Simulation summary

Calculations on ruthenium telluride (Ru3Te5) [Cmc2_1, orthorhombic] with r²SCAN+rVV10 yield a volume of 22.3 Å³ per atom. Calculations on Ta4Si [Fmmm] with r²SCAN yield a volume of 17.0 Å³ per atom. Calculations on ZrMo3B2C2 [Amm2] with r²SCAN yield a volume of 11.0 Å³ per atom. With r²SCAN+U, we obtain for magnesite (MgCO3) [R-3c, rhombohedral] a volume of 9.3 Å³ per atom. When it is measured, the volume is 9.31 Å³/atom (diffraction). With r²SCAN+rVV10, we obtain for hafnium aluminum phosphide (Hf6AlP2) [Ibam, orthorhombic] a volume of 18.3 Å³ per atom. With r²SCAN, we obtain for CrNi2Ir [Pnma] a volume of 12.0 Å³ per atom. Calculations on zinc indium chromium sulfide (Zn2InCrS5) [P3m1, trigonal] with r²SCAN+rVV10 yield a volume of 19.8 Å³ per atom. Calculations on intermetallic IrCdIn [C2/c, monoclinic] with r²SCAN+rVV10 yield a volume of 17.8 Å³ per atom. With r²SCAN, we obtain for strontium titanium hydride (SrTi2H6) [I4_1md, tetragonal] a volume of 9.6 Å³ per atom. Calculations on zinc-blende InP [F-43m] with r²SCAN+rVV10 yield a volume of 25.5 Å³ per atom. In the lab, it shows a volume of 25.27 Å³/atom (diffraction). Calculations on mercury gallium sulfide (HgGa2S2) [P-3m1, trigonal] with r²SCAN+rVV10 yield a volume of 20.8 Å³ per atom. With r²SCAN, we obtain for manganese zirconium nitride (MnZr3N5) [P2_1/m, monoclinic] a volume of 11.7 Å³ per atom. With r²SCAN+rVV10, we obtain for LaHfSbO5 [C222_1, orthorhombic] (ISPIN = 1) a volume of 14.8 Å³ per atom. With r²SCAN+rVV10, we obtain for CoNi2Zn2P2S2 [P1, triclinic] a volume of 15.1 Å³ per atom. Calculations on magnesium chromium sulfide (MgCr2S4) [C2/m, monoclinic] with r²SCAN+rVV10 yield a volume of 17.9 Å³ per atom. With OFR2, we obtain for manganese iron carbide (MnFe3C) [Pm-3m, cubic] a volume of 10.2 Å³ per atom. With r²SCAN+rVV10, we obtain for melonite (NiTe2) a volume of 22.6 Å³ per atom. Experiment gives it a volume of 22.94 Å³/atom (diffraction). With r²SCAN+U, we obtain for copper cadmium osmium oxide (CuCd3Os4O14) [C2, monoclinic] a volume of 11.8 Å³ per atom. Calculations on intermetallic Ti2MnFeRu4 [P4/mmm, tetragonal] with r²SCAN yield a volume of 13.8 Å³ per atom. Calculations on intermetallic La3Au4 [R-3, rhombohedral] with r²SCAN yield a volume of 25.7 Å³ per atom. Calculations on intermetallic Pt3HgCd2 [P4/nmm, tetragonal] with r²SCAN yield a volume of 17.5 Å³ per atom. Calculations on barium titanium oxide (BaTi3O7) [R-3m, rhombohedral] with r²SCAN+U yield a volume of 11.7 Å³ per atom. Calculations on La2SbSe [R-3m, rhombohedral] with r²SCAN yield a volume of 31.9 Å³ per atom. With r²SCAN, we obtain for lithium lanthanum arsenide (Li6LaAs3) [Pnma, orthorhombic] a volume of 18.2 Å³ per atom.